When the KB2C4N (001) surface [P1, #1] is calculated with r²SCAN+rVV10, the surface energy is 0.41 J/m².
When Y2Co3GaO8 [P-1, #2] is calculated with DFT-r2SCAN, the largest atomic moment is 2.63 μB, the magnetisation is 0.00 T and the lead of parallel spins over the best other order is -58 meV per magnetic atom.
When a copper atom occupying a zinc lattice site (CuZn) in Zn4InAsSe4 [R3m, #160] is calculated with the study of a defect (r²SCAN+rVV10, against HSE06's band edges), the defect's formation energy in mid-gap, under the growth that favours it is -0.20 eV.
When In [P-6m2, #187] is calculated with r²SCAN+rVV10, the volume is 27.4 Å³ per atom. In experiments on In (I4/mmm), the volume is 25.49 Å³/atom (diffraction).
When calcium ferrite-type SrIn2O4 is calculated with DFT-r2SCAN, the energy of formation is -2.24 eV per atom.
When CsY2InSe4 [Pm, #6] is calculated with DFT-r2SCAN, the shear modulus is 16 GPa and the Young's modulus is 40 GPa.
When orthorhombic NaTaO3 [Pnma] is calculated with DFT-HSE06, the calculated least direct gap is 4.21 eV and the calculated band gap with spin-orbit coupling is 4.11 eV. Measurements on it find a band gap of 4.1 eV (orthorhombic, direct) and a band gap of 4.0 eV (perovskite, powder, solid-state synthesis at 850 °C).
We ran r²SCAN+rVV10, against HSE06's band edges on an antimony atom occupying a tellurium lattice site (SbTe) in MgBeTe2 [I-42d, #122] and found that its defect's donor level, below the conduction-band bottom is 2.53 eV, its dopant acceptor level above the valence-band top is 0.97 eV and its defect's deepest level, from the nearer band edge is 0.97 eV.
We ran DFT-PBEsol on the (111) surface of LaPaO4 [I41/amd] and found that its surface energy is 0.87 J/m².
When K2FeAlO4 [Pca21, #29] is calculated with r²SCAN+U, the volume is 15.0 Å³ per atom.
When InGe2Se6 [P-31m, #162] is calculated with a learned potential, on a structure that the potential relaxed and DFT didn't, the volume by a learned potential, on a structure that it relaxed and DFT didn't is 22.67 Å³ per atom, the formation energy by a learned potential, on a structure that it relaxed and DFT didn't is -0.223 eV per atom and the energy above rivals by a learned potential, on a structure that it relaxed and DFT didn't is 181 meV per atom.
We ran DFT-r2SCAN on Hf8C2O [C2/m, #12] and found that its volume is 17.3 Å³ per atom.
When CdBeSe2 [I-42d, #122] is calculated with HSE06 with spin-orbit coupling where it matters, at 300 K, the density-of-states mass of the holes in HSE06 is 0.64 mₑ.
When the Li2GeSe2S (100) surface [Cmc21, #36] (against: water) is calculated with r²SCAN+rVV10, the semilocal ionisation energy is 5.84 eV and the semilocal electron affinity is 3.67 eV.
We ran DFT-r2SCAN on Mg10Hg2B18O39 [P3m1, #156] and found that its energy of formation is -2.61 eV per atom.
When the Ca2BeSb2 (100) surface [I-42d, #122] is calculated with DFT-r2SCAN, the surface energy is 0.62 J/m².
When LiSr2IrO6 [P1, #1] is calculated with DFT-HSE06, the calculated band gap is 0.72 eV.
We ran r²SCANh on CrNbO4 [Pbcn, #60] and found that its calculated band gap is 2.98 eV. In experiments on CrNbO4 (alloy, P42/mnm), the band gap is 2.39 eV (UV-vis diffuse reflectance).
We ran DFT-r2SCAN on Nb24O25 [P4/mmm, #123] and found that its bulk modulus is 256 GPa.
When 18H-SiC is calculated with HSE06+D3, the net moment is 0.00 μB per atom.
When MnAl30GeO48 [P1, #1] is calculated with DFT-r2SCAN (remark: the magnetic order is undecided), the net moment is 0.06 μB per atom.
When a nitrogen atom occupying an oxygen lattice site (NO) in AlPaO4 [I41/amd, #141] is calculated with the study of a defect (r²SCAN, along one configuration coordinate), the defect's Huang-Rhys factor is 25.6.
When the BaIr2P4 (110) surface [I4/mmm, #139] is calculated with DFT-r2SCAN, the work function is 2.71 eV.
We ran DFT-r2SCAN on Mo3Co2Si3 [P63/mcm] and found that its largest atomic moment is 1.11 μB, its magnetisation is 0.21 T, its size of the spin polarisation at Fermi level is 38 % and its lead of parallel spins over the best other order is 11 meV per magnetic atom.
We ran r²SCAN+rVV10 on Hf12PdZn4Bi2 [Cmmm, #65] and found that its net moment is 0.00 μB per atom.
When CdHAsTeO6 [P21] is calculated with vdW-DF-cx, the volume is 13.1 Å³ per atom.
When H2SiCO [Cmc21, #36] (gap: G0W0, wavelength: 193, thickness: 500) is calculated with G0W0@r²SCAN, the calculated band gap by G0W0 to which the spectrum is moved is 7.57 eV.
When a calcium atom occupying a neodymium lattice site (CaNd) in BaNd2Ir2H12Te [P21/m, #11] is calculated with the study of a defect (r²SCAN, against HSE06's band edges), the defect's formation energy in mid-gap, under the growth that favours it is 0.94 eV.
We ran r²SCAN+rVV10, against HSE06's band edges on a hydrogen interstitial (H_i) in HgBe4Te5 [I-4m2, #119] and found that its defect's donor level, below the conduction-band bottom is 1.25 eV, its defect's acceptor level, above the valence-band top is 0.66 eV, its defect's deepest level, from the nearer band edge is 0.66 eV and its formation energy of interstitial H⁺ at the valence-band top is 1.34 eV.
We ran DFT-HSE06 on PbI2 [I41/amd, #141] and found that its calculated least direct gap is 2.42 eV. In experiments on PbI2 (P-3m1), the band gap is 2.4 eV (approximate).
When TiRu2Ga2 [I4/mmm, #139] is calculated with DFT-r2SCAN, the energy of formation is -0.61 eV per atom.
We ran TASK on CuSi2N3 [Cmc21, #36] and found that its calculated excess of the least direct gap over the band gap in TASK is 0.18 eV.